compound & space group & case & method & remark & highest zone-center phonon frequency [cm-1] & measured \\
\hline
rhombohedral ordered AlP0.6As0.4 & R3m & - & GFN1-xTB (tight binding) & without LO-TO splitting & 431 & - \\
α-quartz SiO2 & P3221 & - & non-SCC DFTB (tight binding) & without LO-TO splitting & 1178 & highest zone-centre phonon = 1157 cm⁻¹ (1.5 K, infrared reflectivity fit) \\
trigonal CaGaGeH & P3m1 & ε_biax = +2% in the (0001) plane, all other strains zero & r²SCAN & without LO-TO splitting & 1243 & - \\
rhombohedral Mo3Cr3Pb2 & R32 & - & PET-OMat-S (machine-learned potential) & without LO-TO splitting & 216 & - \\
rhombohedral SnSi11 & R3 & - & LDA & without LO-TO splitting & 505 & - \\
H2TaNbO6 & R32 & - & SevenNet-0 (machine-learned potential) & without LO-TO splitting & 1500 & - \\
hexagonal ordered In0.5Ga0.5Te & P63mc & - & PET-OMAD-S+D3(BJ) (machine-learned potential) & without LO-TO splitting & 250 & - \\
zinc-blende CdS & F-43m & ε_[111] = -0.75%, uniaxial & Stillinger-Weber (force field) & without LO-TO splitting & 384 & CdS (F-43m): highest zone-centre phonon = 246 cm⁻¹ (film, 4.1 nm, 100 K, in situ resonant Raman) \\
tetragonal BeSeO4 & I-4 & at the lattice parameters of BeSO4 & r²SCAN & without LO-TO splitting & 906 & - \\
trigonal Sn3PtS8 & P-3m1 & - & rVV10 & without LO-TO splitting & 336 & - \\
LiNiO2 & P4/mmm & - & PBE & without LO-TO splitting & 657 & LiNiO2 (R-3m): highest zone-centre phonon = 545 cm⁻¹ (powder, Raman scattering) \\
tetragonal ZrSiTe & P4/nmm & ε_[110] = -2%, uniaxial & PBE+D3(BJ) & without LO-TO splitting & 342 & - \\